Calculated properties

Al₂GaAs₃ (I4̄m2, No. 119); HSE12; theoretical band gap: 2.29 eV
CdBe4S4Se (I-4m2); DD-r²SCANH; theoretical band gap: 4.36 eV
AlCdSbSe (R3m, No. 160); evGW0@r²SCAN; theoretical band gap: 1.53 eV
Ba3Ca (Cmmm); MS1; theoretical band gap: 0.00 eV
AlGaN₂ (P3m1, No. 156); DFT-HSE06; theoretical band gap: 4.22 eV
ZnAg₂SiS₂Se₂ (Fmm2, No. 42), lattice parameters set to Ag₂CdSiS₂Se₂ values; DFT-HSE06; theoretical band gap: 1.38 eV
InNi₅ (P6̄2m, No. 189), lattice parameters set to Cu₅In values; DFT-PBEsol; theoretical band gap: 0.00 eV
CdO (F-43m); optB88-vdW; theoretical band gap: 0.00 eV; vs measured: CdO (Fm-3m): optical gap 2.3 eV
Ge₅SSe₂Te₂ (R3m, No. 160), (0001) in-plane biaxial strain of +1%; TPSS; theoretical band gap: 0.34 eV
MgMoN2 (P63/mmc), +3% biaxial strain in the (0001) plane, other dimensions held; TASK; theoretical band gap: 0.41 eV
In₄GeS₃ (I4/mmm, No. 139), uniaxial [100] strain of +2%, laterally clamped; DFT (LDA); theoretical band gap: 0.00 eV
infinite-layer CuSrO₂, +3.6% uniaxial strain parallel to [110]; DFT-HSE06; theoretical band gap: 0.00 eV; vs measured: unstrained CuSrO2 (phase not stated): optical gap 1.8 eV (charge-transfer gap)
η-Sn₄Au (Ccce, No. 68), (010) in-plane biaxial strain of +1.6%, no out-of-plane cell relaxation; AM05; theoretical band gap: 0.00 eV
wolframite-type MoMgO₄, (001) in-plane biaxial strain of -3.6%, no out-of-plane cell relaxation; DFT-HSE06; theoretical band gap: 3.98 eV; vs measured: MoMgO4 (C2/m): optical gap 4.97 eV (the energy at which the edge's Urbach tails converge, from 100 to 500 K, by optical absorption, on a single crystal)
In₂SbP (P4̄m2, No. 115); EV93; theoretical band gap: 0.20 eV
Ba₂NF (R3̄m, No. 166); DFT (LDA); theoretical band gap: 0.73 eV